Calculated properties

formula; space group; system; experiment; method; remark; result
LaSc2In2N5; Imm2; -; -; HSE; -; theoretical lowest direct bandgap 1.804 eV
tetragonal Sc3InN4; I4/mmm; P = 3 GPa; -; evGW@r2SCAN; -; theoretical lowest direct bandgap 2.050 eV
CsCaH2F; P4/mmm; -; -; optB88-vdW; -; theoretical lowest direct bandgap 3.183 eV
triclinic Cu2GaAlOSe3; P1; -; -; GW (G0W0@HSE06); -; theoretical lowest direct bandgap 1.332 eV
rhombohedral CuScTe2; R3m; -; -; HSE; -; "theoretical lowest direct bandgap 1.752 eV; hole effective mass (harmonic mean over directions) 0.468 m0"
zinc-blende ZnS; F-43m; -; band gap 3.6 eV (sphalerite); HSEsol; -; theoretical lowest direct bandgap 3.229 eV
trigonal BaPbBO3Br; P3; biaxial ε_∥ = -2.4%, (0001) plane; -; Hartree-Fock; doubtful: the k-points may have missed a band edge, or a crossing of bands; theoretical lowest direct bandgap 11.28 eV
orthorhombic BaYCuSe3; Cmcm; biaxial ε_∥ = -3%, (001) plane; -; HSE; -; theoretical lowest direct bandgap 2.002 eV
wurtzite BeSe; P63mc; +3% biaxial strain in the (11-20) plane, other dimensions held; unstrained BeSe (zincblende, F-43m): smallest direct gap 5.5 eV (direct gap at zone centre); DD-r2SCANH; -; theoretical lowest direct bandgap 5.246 eV
Na3LiSr2O4; Cm; +1% biaxial strain in the (100) plane; -; HSE; -; theoretical lowest direct bandgap 4.375 eV
monoclinic KAgZn3O4; Cm; +2.4% (010) biaxial strain, out-of-plane dimension fixed; -; HSE; -; "theoretical lowest direct bandgap 1.608 eV; energy relative to the unstrained structure 9.579 meV atom⁻¹; average of the two in-plane principal stresses (tension taken as positive) 4.349 GPa"
alpha-AgGaO2; R-3m; at 2.5 GPa; AgGaO2 (Pna21) at ambient pressure: band gap 2.2 eV (powder); M06-SX; -; theoretical lowest direct bandgap 4.003 eV
Ruddlesden-Popper Ba2ZrO4; I4/mmm; -4.5% (001) biaxial strain, out-of-plane dimension fixed; -; evGW@r2SCAN; -; theoretical lowest direct bandgap 5.197 eV
ZnGeO3 ilmenite; -; +3% (11-20) biaxial strain, out-of-plane dimension fixed; -; GGA-PBEsol; -; theoretical lowest direct bandgap 2.049 eV
cubic Tl2PtF6; Fm-3m; -; -; HSE12s; -; theoretical lowest direct bandgap 4.617 eV
monoclinic Nb2O5; C2/m; uniaxial strain ε = +0.8% along [100]; unstrained Nb2O5 (orthorhombic, Pbam): band gap 3.5 eV; r²SCAN; -; theoretical lowest direct bandgap 3.174 eV
B7N4P3; I-4m2; at 1.5 GPa; -; DFT-LDA; -; theoretical lowest direct bandgap 0.702 eV
Li2AgBiBr6; R3; +1% biaxial strain in the (0001) plane; -; GGA-PBEsol; -; theoretical lowest direct bandgap 2.713 eV
monoclinic GeSi2; P2/m; -; -; HSE; -; theoretical lowest direct bandgap 1.169 eV
cubic Cs2RbInF6; Fm-3m; -; -; GW (G0W0@r2SCAN); -; theoretical lowest direct bandgap 9.469 eV
rhombohedral Te; R-3; P = 1 GPa; Te (P3121) at ambient pressure: band gap 0.33 eV (0 K); TASK; -; theoretical lowest direct bandgap 1.204 eV
YAlO3; Pnma; +1.2% uniaxial strain along [100]; -; HSE; -; theoretical lowest direct bandgap 7.374 eV
tetragonal MgHgSi2Sb4; I-4; -; -; HSE; -; "theoretical lowest direct bandgap 0.860 eV; hole effective mass (harmonic mean over directions) 0.138 m0"
rhombohedral AlGa2B2P5; R3m; P = 1.5 GPa; -; HSE12s+SOC; -; theoretical lowest direct bandgap 1.957 eV